Calculations on MoSSe (space group P3m1) with PBE+D3(BJ) yield an average volume per atom of 18.5 Å3/atom. With DFT-PBE, we obtain for WRe (space group Pm-3m) (16 GPa) an average volume per atom of 14.9 Å3/atom. With PBE+U, we obtain for Li12Mg16Eu (space group I-43m) an average volume per atom of 21.9 Å3/atom. With DFT-PBEsol, we obtain for AuAg2CuIn (space group R3m) (4 GPa) an average volume per atom of 16.4 Å3/atom. Calculations on HgZn3SeSTe2 (space group Cm) with r²SCAN+SOC yield an average volume per atom of 26.2 Å3/atom. With PET-OMat-S (machine-learned potential), we obtain for α-quartz SiO2 (space group P3221) an average volume per atom of 13.3 Å3/atom. In experiments on it, the volume is 12.56 Å³/atom (298 K, diffraction). With PBE+D3(BJ), we obtain for copper (Cu) (space group Im-3m) an average volume per atom of 11.4 Å3/atom. In the lab, Cu (Fm-3m) shows a volume of 11.79 Å³/atom (293 K, diffraction). Calculations on BiSbSeTe2 (space group C2/m) (+1.5% (100) biaxial strain) with PBE+D3(BJ) yield an average volume per atom of 31.0 Å3/atom. With PBE+D3(BJ), we obtain for W2MoReSe8 (space group P3m1) an average volume per atom of 19.6 Å3/atom. Calculations on TaMoSe2Te2 (space group P3m1) (+2.4% biaxial strain in the (0001) plane) with rev-vdW-DF2 yield an average volume per atom of 24.6 Å3/atom. With DFT-PBEsol, we obtain for In2GaP2As (space group P3m1) an average volume per atom of 24.5 Å3/atom. Calculations on ScGaO3 (space group R32) with DFT-PBEsol yield an average volume per atom of 10.6 Å3/atom. Calculations on B2 MnAu with RPBE yield an average volume per atom of 17.1 Å3/atom. With DFT-PBEsol, we obtain for Cd3HgTe4 (space group Cm) (-1.5% (010) biaxial strain) an average volume per atom of 33.9 Å3/atom. With PET-MAD-S 1.6 (machine-learned potential), we obtain for niobium monoarsenide (NbAs) (space group I41md) an average volume per atom of 17.6 Å3/atom. Measurements on it find a volume of 17.39 Å³/atom (diffraction). With DFT-PBEsol, we obtain for Sc3InGaN5 (space group I4mm) an average volume per atom of 11.2 Å3/atom.